DFT (r2SCAN) predicts that In5Si (space group Cmmm) has a net magnetic moment μ of 0.00 Bohr magnetons per atom.
DFT (r2SCAN) predicts that Ni has an elongation of the Wulff polyhedron of 1, an equilibrium morphology flatness of 1, a Wulff-averaged surface energy of 2.269 J/m², an E_f of a 5 nm nanoparticle of 0.191 eV/atom and a sphericity of the equilibrium crystal shape of 0.93. In the lab, Ni (Fm-3m) shows a mean surface energy of 2.3 J/m².
DFT (r2SCAN) predicts that a (112)-oriented tetragonal V2RhIr5 surface (space group P4/mmm, #123) has a vacuum work function of 5.33 eV.
DFT (PBEsol) gives a neutral N-site vacancy in tetragonal La3Ir2B2N3 (space group I4/mmm, #139) a net moment change per monovacancy (ΔM_vac) of 0.81 μB.
derived from a search for surface states (r2SCAN) predicts that monoclinic ordered Ga0.75Al0.25N (space group Cm, #8) (remark: may differ on a face or cut of like energy) has a surface band gap as a percentage of the bulk gap at the semi-local level of 80 %.
r2SCANh gives monoclinic BaHg12Cd11O24 (space group C2/m, #12) (NSP calculation) a calculated bandgap energy of 1.92 eV.
DFT (r2SCAN) predicts that a (100)-oriented monoclinic BaTbAgS3 surface (space group C2/m, #12) has a surface energy σ of 0.45 J/m².
the study of a defect in HSE06 (with r2SCAN+rVV10's lattice and size correction) gives a Sn atom occupying a Bi lattice site in tetradymite-type Bi2TeSe2 an E_C − E_D (HSE06) of 0.64 eV, an acceptor transition level of the defect above the valence band maximum (HSE06) of 0.52 eV and a deepest defect transition level measured from the nearer of the VBM and CBM (HSE06) of 0.52 eV.
r2SCAN+rVV10 gives monoclinic Na3BS3 (space group C2/c, #15) an atomic volume of 20.0 Å^3/atom. As measured, it has a volume of 20.90 Å³/atom (diffraction).
DFT (r2SCAN) predicts that the (110) surface plane of koutekite (Cu5As2) (remark: on (110), O next to Cu, H to As) has a DFT-r2SCAN reaction barrier for H2O dissociation from the adsorbed molecular precursor of 1.22 eV, an activation barrier E_a for dissociative adsorption of H2O(g) calculated with the r2SCAN functional of 0.65 eV, a final-state energy for H2O dissociation onto adjacent sites (r2SCAN) of 0.45 eV and a transition-state (TS) energy for H2O splitting at the r2SCAN level of 0.653 eV.
HSE06+D3 predicts that Zn2SeS (space group P-4m2) has a net magnetic moment μ of 0.00 Bohr magnetons per atom.
DFT (r2SCAN) gives a (10-10)-oriented hexagonal ZnTi3N2 surface (space group P63/mmc, #194) a vacuum work function of 3.35 eV.
hybrid DFT (HSE06) predicts that orthorhombic LiCaN (space group Pnma, #62) has a calculated direct gap E_g^dir of 2.41 eV, a ρ_calc of 2.40 g/cc and a decomposition energy (negative if stable) of -37 meV/atom.
r2SCANh predicts that tetragonal Mg4Ga8TiSn3N16 (space group I-4m2, #119) has an E_f of -0.66 eV/atom.
DFT (r2SCAN) gives orthorhombic ScTiGe4 (space group Amm2, #38) a compression modulus of 99 GPa.
DFT (r2SCAN) gives the (110) surface of Cu6SnWS8 (space group P-4m2) a surface energy σ of 0.36 J/m².